Calculations on TiSi2C3 (space group P63mc) with PBEsol+SOC yield a theoretical min. direct gap of 1.092 eV.

With HSEsol, we obtain for TiO2 (space group P6222) a theoretical min. direct gap of 5.102 eV. When TiO2 (anatase, I41/amd) is measured, the smallest direct gap is 3.98 eV (experiment quoted from earlier work).

Calculations on Te3O4 (space group Pmmm) (at 8 GPa) with HSE03 yield a theoretical min. direct gap of 1.114 eV.

With LDA, we obtain for rock salt KF (remark: doubtful) a theoretical min. direct gap of 6.388 eV. Experimentally, KF (Fm-3m) has a band gap of 10.8 eV (rock salt, mostly low-temperature values).